With r2SCAN meta-GGA, we obtain for rhombohedral ordered OsGe0.25Si0.75 [R3] a calculated electronic band gap of 0.55 eV. With r2SCAN meta-GGA, we obtain for tetragonal KLiSe [P4/nmm] a calculated electronic band gap of 3.22 eV. With DFT (PBEsol), we obtain for tetragonal Li2CaSiO4 [I-42m] a calculated electronic band gap of 5.36 eV. With HSE06 hybrid DFT, we obtain for orthorhombic Sr2PbO3 [Imm2] a calculated electronic band gap of 1.63 eV. With DD-r²SCANH, we obtain for monoclinic MgSc2S4 [P2/m] a calculated electronic band gap of 2.33 eV. Experimentally, MgSc2S4 (Fd-3m) has a band gap of 3.0 eV (powder, 300 K, optical). With GW (G0W0@r²SCAN), we obtain for rhombohedral CsInH4 [R3m] (start: r²SCAN) a calculated electronic band gap of 7.19 eV. Calculations on tetragonal RbCl3 [P4/mmm] with G0W0 with spin-orbit coupling yield a calculated electronic band gap of 4.42 eV. Calculations on trigonal AcBeSnH [P3m1] with r2SCAN meta-GGA yield a calculated electronic band gap of 0.69 eV. With HSE06 hybrid DFT, we obtain for rhombohedral Ba2PbTiO6 [R-3m] a calculated electronic band gap of 2.43 eV. Calculations on Na2Sr2O3 [R-3m] with HSE06 hybrid DFT yield a calculated electronic band gap of 4.60 eV. With r2SCAN meta-GGA, we obtain for YBeAlSi2 [P3m1] a calculated electronic band gap of 0.00 eV. Calculations on tetragonal SrGa2Se4 [I422] with HSE06 hybrid DFT yield a calculated electronic band gap of 2.76 eV. Calculations on Li2MgH4 [Pbam] with DD-RSH-CAM yield a calculated electronic band gap of 5.87 eV. Calculations on cubic Hg3Po2Cl2 [I2_13] with DD-r²SCANH with spin-orbit coupling yield a calculated electronic band gap of 1.98 eV. With DD-RSH-CAM, we obtain for RbSmSe2 [R-3m] (remark: 4f levels left out) a calculated electronic band gap of 3.26 eV. With r2SCAN meta-GGA, we obtain for orthorhombic AlSbO4 [Cmmm] a calculated electronic band gap of 2.70 eV. With HSE06 hybrid DFT, we obtain for trigonal Rb3RhH6 [P-3m1] a calculated electronic band gap of 3.25 eV. Calculations on tetragonal TlBa2NbO6 [I4/m] with HSE06 hybrid DFT yield a calculated electronic band gap of 3.55 eV. Calculations on NH4GaF3 [Fm-3m] with HSE06 hybrid DFT yield a calculated electronic band gap of 5.08 eV. Calculations on orthorhombic InOI [Pmmn] with HSE06 hybrid DFT yield a calculated electronic band gap of 2.08 eV. With r²SCAN+rVV10, we obtain for rhombohedral PtRhTe2 [R3m] a calculated electronic band gap of 0.00 eV. With r²SCAN+D4, we obtain for PtGeTe [P213] a calculated electronic band gap of 0.39 eV. Calculations on trigonal HoAl3SiC4 [P3m1] with r2SCAN meta-GGA (remark: 4f levels left out) yield a calculated electronic band gap of 0.82 eV. With HSE06 hybrid DFT, we obtain for tetragonal CsLi2PbCl5 [P4/mmm] a calculated electronic band gap of 4.40 eV.